Calculations on a two-dimensional structure of silicon carbide in R3m, no. 160 (1L) with r²SCAN+rVV10 yield an electron effective mass of 0.37 m_0.
With DFT (r2SCAN), we obtain for the neutral Te$_{\mathrm{Se}}$ defect (next to 3 Cd and 1 Hg) in HgCd$_2$Se$_2$Te in Cm, no. 8 (supercell of 36 atoms) a theoretical largest energy gap near the Fermi level of 0.390 eV and a theoretical highest occupied to lowest unoccupied eigenvalue gap of 0.390 eV.
Calculations on Bi substituting for Te in K3TeH in Pm-3m (1 in 8) with DFT (LDA) yield a theoretical largest energy gap near the Fermi level of 2.032 eV and a theoretical highest occupied to lowest unoccupied eigenvalue gap of 0.000 eV.
Calculations on Be$_2$MgP$_2$ in P-3m1, no. 164 with rMS-RPBEl yield a theoretical largest energy gap near the Fermi level of 1.050 eV and a theoretical highest occupied to lowest unoccupied eigenvalue gap of 1.050 eV.
Calculations on Sn$_2$GeSi(110) in I-42d, no. 122 (slab thickness 6.4 Å, H-passivated) with HISS yield an electron affinity of 3.1 eV.
Calculations on ZnCd$_2$S$_2$Te(010) in Imm2, no. 44 (4.2 Å slab) with DFT (PBEsol) yield a theoretical electronic band gap of 1.3 eV.
With hybrid DFT (HSE06), we obtain for Pb$_2$SeTe(100) in I4$_1$/amd, no. 141 (9.4 Å slab) a theoretical electronic band gap of 1.0 eV. When bulk PbSe0.5Te0.5 (alloy, Fm-3m) is measured, the band gap is 0.3 eV (300 K, optical gap).
Calculations on the P$_{\mathrm{N}}$ defect (next to 3 Nb and 3 Ti) in Nb$_2$TiZrN$_4$ in P3m1, no. 156 (sublattice concentration 1/16) with DFT (PBEsol) yield a substitution energy E$_{sub}$ of 3.3 eV.
With DFT (PBEsol), we obtain for Hf4SnGe in P4/mcc a K$_0$ of 132 GPa.
With DFT (r2SCAN), we obtain for Ti2CuAl3 in P3m1 an a-axis length of 2.836 angstrom and a length of lattice vector c of 13.28 angstrom.
Calculations on a neutral Pd vacancy (site 5 of 5) in Pd12In3Sb in P4/mmm (32-atom cell, from the pure elements) with hybrid DFT (HSE06) (remark: doubtful: it includes the strain energy of another functional's geometry) yield a defect formation enthalpy ΔH$_f$ of 1.1 eV.
With hybrid DFT (HSE06), we obtain for ZrLi$_2$Na$_2$O$_4$ in C2/m, no. 12 a theoretical electronic band gap of 5.0 eV.